Computed values

tungsten disulphide in P6_3/mmc, in the WSe2 lattice by rev-vdW-DF2 → shear modulus (Hill average) 25.06 GPa, Young's modulus (Hill average) 57.17 GPa, elastic constant C11 168.5 GPa, elastic constant C12 36.60 GPa, elastic constant C13 -3.80 GPa; vs measured: WS2 (P63/mmc): Young's modulus 302.4 GPa (monolayer)
Ba2TiTaO6 in P4/mmm by MACE-MPA-0 (machine-learned potential) → shear modulus (Hill average) 86.65 GPa, Young's modulus (Hill average) 216.9 GPa, elastic constant C11 292.2 GPa, elastic constant C12 99.24 GPa, elastic constant C13 87.54 GPa, elastic constant C33 199.8 GPa
LGSe in Ibam by MACE-MPA-0 (machine-learned potential) → shear modulus (Hill average) 9.63 GPa, Young's modulus (Hill average) 24.30 GPa
Sc6BiSb in P-6m2 by SevenNet-l3i5 (machine-learned potential) → shear modulus (Hill average) 22.15 GPa, Young's modulus (Hill average) 60.17 GPa, elastic constant C11 99.13 GPa, elastic constant C12 61.67 GPa, elastic constant C13 51.82 GPa, elastic constant C33 108.5 GPa
InLiO in P4/mmm by MACE-MPA-0 (machine-learned potential) → shear modulus (Hill average) 31.23 GPa, Young's modulus (Hill average) 81.80 GPa, highest zone-centre vibration of the computed cell 362.2 cm⁻¹
ordered ZnS0.6Se0.2Te0.2 in C222 by Stillinger-Weber (force field) → shear modulus (Hill average) 28.34 GPa, Young's modulus (Hill average) 76.10 GPa, highest zone-centre vibration of the computed cell 451.8 cm⁻¹, energy relative to the Imm2 order 0.898 meV/atom
InGa2As3 in P3m1 by DFT (LDA) (remark: doubtful) → shear modulus (Hill average) 35.37 GPa, Young's modulus (Hill average) 90.23 GPa, elastic constant C11 116.7 GPa, elastic constant C12 45.97 GPa, elastic constant C13 35.43 GPa, elastic constant C33 136.7 GPa
ScVNi2 in P4/mmm by SevenNet-l3i5 (machine-learned potential) → shear modulus (Hill average) 39.90 GPa, Young's modulus (Hill average) 110.6 GPa, elastic constant C11 179.5 GPa, elastic constant C12 137.7 GPa, elastic constant C13 153.1 GPa, elastic constant C33 244.1 GPa
PdPt5 in P-6m2 by EAM (force field) → shear modulus (Hill average) 60.85 GPa, Young's modulus (Hill average) 169.4 GPa, elastic constant C11 384.9 GPa, elastic constant C12 242.3 GPa, elastic constant C13 193.3 GPa, elastic constant C33 347.7 GPa
hafnium germanate in I4_1md by DFT (PBE) → shear modulus (Hill average) 96.89 GPa, Young's modulus (Hill average) 249.3 GPa, elastic constant C11 373.8 GPa, elastic constant C12 26.35 GPa, elastic constant C13 138.0 GPa
LuGa2AlO6 in R3 by MACE-MPA-0+D3(BJ) (machine-learned potential) → shear modulus (Hill average) 81.41 GPa, Young's modulus (Hill average) 214.2 GPa, elastic constant C11 331.5 GPa, elastic constant C12 164.6 GPa, elastic constant C13 119.6 GPa, elastic constant C33 285.5 GPa
KScTi2O6 in Fm-3m by DFT (PBE) → shear modulus (Hill average) 97.34 GPa, Young's modulus (Hill average) 247.1 GPa, elastic constant C11 333.8 GPa, elastic constant C12 100.6 GPa, elastic constant C44 86.26 GPa
ordered Sn0.0625Ge0.0625Si0.875 in P-42m by PET-OMAD-S (machine-learned potential) → shear modulus (Hill average) 45.30 GPa, Young's modulus (Hill average) 114.8 GPa, elastic constant C11 125.7 GPa, elastic constant C12 60.25 GPa, elastic constant C13 60.22 GPa, elastic constant C33 126.3 GPa
zinc-blende gallium antimonide in F-43m by vdW-DF-cx → shear modulus (Hill average) 29.12 GPa, Young's modulus (Hill average) 73.23 GPa, elastic constant C11 77.50 GPa, elastic constant C12 36.66 GPa, elastic constant C44 36.94 GPa, Poisson's ratio (Hill average) 0.257; vs measured: shear modulus 34.2 GPa (isotropic average of measured elastic constants), Young's modulus 85 GPa (polycrystal, 298 K), C11 88.4 GPa (at 298 K, from ultrasonic wave velocities), C12 40.4 GPa (cubic, 298 K), C44 44.8 GPa (302 K, ultrasonic pulse-echo), Poisson's ratio 0.248 (isotropic average of measured elastic constants)
Ga2AlAs3 in P3m1 by DFT (PBE) → shear modulus (Hill average) 40.47 GPa, Young's modulus (Hill average) 100.1 GPa, elastic constant C11 124.4 GPa, elastic constant C12 36.85 GPa, elastic constant C13 28.91 GPa
L21 Co2MnSi, in the Co2MnGa lattice by MACE-MPA-0 (machine-learned potential) → shear modulus (Hill average) 77.86 GPa, Young's modulus (Hill average) 197.9 GPa, elastic constant C11 202.5 GPa, elastic constant C12 115.1 GPa, elastic constant C44 114.6 GPa, Poisson's ratio (Hill average) 0.271
IrNiRuSi6 in Imm2 by PET-OMat-S (machine-learned potential) → shear modulus (Hill average) 39.41 GPa, Young's modulus (Hill average) 109.3 GPa
MoCoSi in F-43m by PET-OMat-S (machine-learned potential) → shear modulus (Hill average) 66.33 GPa, Young's modulus (Hill average) 176.8 GPa, elastic constant C11 268.4 GPa, elastic constant C12 130.9 GPa, elastic constant C44 64.76 GPa, Poisson's ratio (Hill average) 0.333
ScPt3 in Pm-3m, on the lattice of ScGa3 by MACE-MPA-0 (machine-learned potential) → shear modulus (Hill average) 65.30 GPa, Young's modulus (Hill average) 169.3 GPa, elastic constant C11 205.3 GPa, elastic constant C12 105.0 GPa, elastic constant C44 77.88 GPa, Poisson's ratio (Hill average) 0.296
InLiSe in P4/mmm by MACE-MPA-0 (machine-learned potential) → shear modulus (Hill average) 7.08 GPa, Young's modulus (Hill average) 19.26 GPa, elastic constant C11 36.46 GPa, elastic constant C12 19.82 GPa, elastic constant C13 1.52 GPa, elastic constant C33 95.69 GPa
ordered CdS0.75Se0.25 in P3m1 by PET-MAD-S 1.6 (machine-learned potential) → shear modulus (Hill average) 15.02 GPa, Young's modulus (Hill average) 41.45 GPa, elastic constant C11 79.09 GPa, elastic constant C12 50.30 GPa, elastic constant C13 42.32 GPa, elastic constant C33 87.84 GPa
MnVO4 in Cmmm by MACE-MPA-0 (machine-learned potential) → shear modulus (Hill average) 71.71 GPa, Young's modulus (Hill average) 183.7 GPa, Poisson's ratio (Hill average) 0.281, longitudinal speed of sound in a polycrystal 7.363 km/s, transverse speed of sound in a polycrystal 4.065 km/s, elastic Debye temperature 609.5 K
ordered Sn0.5Si0.5WO4 in Imm2 by MACE-MPA-0 (machine-learned potential) → shear modulus (Hill average) 85.41 GPa, Young's modulus (Hill average) 224.8 GPa, Poisson's ratio (Hill average) 0.316, longitudinal speed of sound in a polycrystal 6.377 km/s, transverse speed of sound in a polycrystal 3.308 km/s, elastic Debye temperature 489.9 K
wurtzite GaN in P63mc by MACE-MPA-0 (machine-learned potential) → shear modulus (Hill average) 102.0 GPa, Young's modulus (Hill average) 251.1 GPa, elastic constant C11 309.8 GPa, elastic constant C12 103.0 GPa, elastic constant C13 56.24 GPa, elastic constant C33 346.5 GPa; vs measured: shear modulus 123 GPa (isotropic average of measured elastic constants), Young's modulus 305 GPa (hexagonal, Voigt average of measured single-crystal stiffnesses), C11 390 GPa (single crystal, 300 K), C12 141 GPa (wurtzite, 300 K), C13 106 GPa (wurtzite), C33 398 GPa (wurtzite, single crystal, bulk)